{"compound": "ordered HgS0.5Se0.5", "space_group": "P3m1", "system": "biaxial ε∥ = -2%, (0001) plane", "method": "r2SCANh", "remark": "doubtful: the k-mesh, or the interpolation on it, may be too coarse", "calculated minimum direct band gap [eV]": 0.251}
{"compound": "ordered Hf0.5Ti0.5O2", "space_group": "P4/nbm", "method": "DFT-PBEsol", "calculated minimum direct band gap [eV]": 2.997}
{"compound": "orthorhombic ZnGeN2", "space_group": "Pna2_1", "system": "biaxially strained by +3% in the (001) plane, cell otherwise fixed", "method": "HSE06@PBE", "calculated minimum direct band gap [eV]": 2.840, "experiment": "unstrained ZnGeN2 (Pna21): band gap = 3.2 eV (powder, diffuse reflectance at room temperature)"}
{"compound": "SrHgPBr", "space_group": "Pmm2", "system": "+2% axial strain along [010] at fixed cross-section", "method": "revPBE+D3(BJ)", "calculated minimum direct band gap [eV]": 0.999}
{"compound": "Cs2PdF6", "space_group": "Fm-3m", "system": "uniaxial [111] strain of -1%", "method": "HSE06@PBE", "calculated minimum direct band gap [eV]": 4.585}
{"compound": "SnGe5S6", "space_group": "Pm", "method": "HSE06@PBE", "remark": "doubtful: the step to a band edge, which was taken from another method's bands, may not hold here", "calculated minimum direct band gap [eV]": 0.493}
{"compound": "ordered Sn0.5Ge0.5Se", "system": "nanosheet, ε_biax = +1.2% in plane", "method": "rev-vdW-DF2", "calculated minimum direct band gap [eV]": 1.296}
{"compound": "GeSnO3", "space_group": "Amm2", "method": "GW (G₀W₀@PBE)", "calculated minimum direct band gap [eV]": 3.908}